| Formula | Symmetry | Case | Functional | Remark | Result | expt. |
|---|---|---|---|---|---|---|
| CaMg2Sb2 | P-3m1 | (10-11) surface, 7.1 Å film | DFT-PBE | - | EA 3.8 eV | - |
| Ge₄Se₃Sn₂Te₃(010) slab | Cm | film thickness 18.8 Å | HSE06@PBE | - | calculated minimum direct band gap 0.711 eV | - |
| MoS₈VW₂ | Pmm2 | antimony-for-tungsten substitution (Sb_{W}) (site 1 of 2), substituted fraction x = 1/4 | PBE+D3(BJ) | - | average DOS within approximately ±0.4 eV of the Fermi level 0.371 states/eV per atom | - |
| ordered Sn₀.₅Ge₀.₅Te(110) slab | P4/mmm | film thickness 9.1 Å | DFT-PBEsol | doubtful | work function φ 4.0 eV | - |
| cubic aluminium nitride(110) slab | F4̄3m | film thickness 13.9 Å | DFT-PBE | - | EA 2.9 eV | AlN (phase not stated): electron affinity 1.9 eV (clean surface, approximate) |
| Ag₂Al₂Cu(001) slab | Immm | film thickness 13.6 Å | PW91 | doubtful | average DOS within approximately ±0.2 eV of the Fermi level 0.488 states/eV per atom | - |
| ordered MgS₀.₅Te₀.₅ | P3m1 | neutral tellurium monovacancy (V_{Te}), 36-atom supercell, elemental reference states | TPSS | doubtful: it includes the strain energy of another functional's geometry | ΔE_f 2.6 eV | - |
| GaInO₃(0001) slab | R3̄ | film thickness 14.3 Å | DFT-PBE | - | mean nearest-neighbour (NN) spacing 2.011 Å; slab thickness between the outermost nuclei 12.23 Å; closest atom–atom distance 1.942 Å | - |
| titanium orthosilicate (TiSiO₄) | P2 | antimony-for-titanium substitution (Sb_{Ti}) (site 2 of 2), substituted fraction x = 1/6 | vdW-DF2 | - | total magnetization of the cell 1 μ_B; max. atomic spin moment m_s 0.333 μ_B | - |
| Mg3Cd3Se4S2 | Cm | - | LAK | - | ΔE_mix vs. P3m1 MgCdS₂ and P3m1 MgCdSe₂ 3.127 meV/atom | - |
| iron monoaluminide (FeAl) | - | (110) thin film, thickness ~8 Å, Co replacing the outermost Al atoms | DFT-PBEsol | - | mean nearest-neighbour (NN) spacing 2.395 Å; distance between the outermost atomic planes 6.138 Å; substituent–host NN distance in the slab 2.323 Å | - |
| ClCuGaP(112̄0) slab | R3m | film thickness 3.9 Å | revPBE+D3(BJ) | - | valence band maximum below the vacuum level 5.3 eV | - |
| Al₂CoCu | P4/mmm | - | DFT-PBEsol | - | cell parameter a 2.835 Å; lattice parameter c 5.976 Å; volumetric mass density 6.103 g cm⁻³; mean nearest-neighbour (NN) spacing 2.474 Å; closest atom–atom distance 2.447 Å | - |
| GeSnTe₃ | P2₁/c | - | optB88-vdW | doubtful: it includes the strain energy of another functional's geometry | E_form -0.1 eV atom⁻¹ | - |
| AlGaO₃ | R3̄ | - | HSE06@PBE | - | calculated band gap 5.9 eV | AlGaO3 (alloy, R-3c): band gap 6.45 eV (film, XPS energy-loss onset) |
| ZnCd | C2/m | - | DFT-PBEsol | - | calculated band gap 0.0 eV | - |